- Cu6Zn2Si (C2/m): r²SCAN absorptive part of the interband relative permittivity at 3 eV 11, absorptive part of the interband relative permittivity at 5 eV 6.9
- Ir$_{3}$VMg$_{2}$ (No. 65): r²SCAN net spin moment 0.0 μB/atom
- CrAuTe$_{2}$ (No. 166): r2SCAN+rVV10 volume 28 Å³/atom
- Nb$_{6}$TaZr (No. 38): r²SCAN stiffness matrix element C$_{44}$ 24.0 GPa, stiffness matrix element C$_{55}$ 48.4 GPa, stiffness matrix element C$_{66}$ 13.0 GPa
- Mn$_{2}$Sr$_{2}$BaSi$_{4}$O$_{14}$ (No. 5): r2SCAN+U volume 13 Å³/atom [experiment: volume = 12.65 Å³/atom (diffraction)]
- PbOsBr6 (C2/c): r2SCAN+rVV10 electron effective mass 7.60 m0
- MnTiS3 (R-3): r²SCAN stiffness matrix element C$_{15}$ 0.6 GPa
- NaAuThSe3 (Cmcm): HSE06 calculated smallest direct gap 2.11 eV, calculated band gap including spin-orbit coupling 2.04 eV, calculated direct gap E$_{g}$,dir with spin-orbit coupling included 2.04 eV
- GaMn$_{2}$Ti$_{5}$ (No. 139): r²SCAN reflectance dip wavelength 430 nm, reflectance at the dip 52 %
- Sn$_{2}$Nb$_{3}$TiB$_{2}$ (No. 156): r²SCAN ħω_p 4.05 eV, root-mean-square Fermi velocity 4.58 ×10⁵ m/s, ρλ 15.8 ×10⁻¹⁶ Ω m², smallest intraband plasma frequency 3.23 eV, maximum Drude plasma frequency 4.41 eV, ρλ along the most favorable axis 13.3 ×10⁻¹⁶ Ω m²
- POCl$_{3}$ (No. 62): r2SCAN+rVV10 Pugh's ductility index (B/G) 1.58, P-wave velocity V$_{P}$ 3.02 km s⁻¹, shear wave velocity 1.77 km s⁻¹, average sound velocity 1.96 km s⁻¹, Θ$_{D}$ 204 K, glass limit of κ$_{lat}$ 0.44 W/mK
- IrCa$_{2}$Si$_{2}$ (No. 127): r²SCAN mean net atomic charge of Ca from Bader analysis 1.33 e, mean net atomic charge of Ir from Bader analysis -1.53 e, mean net atomic charge of Si from Bader analysis -0.56 e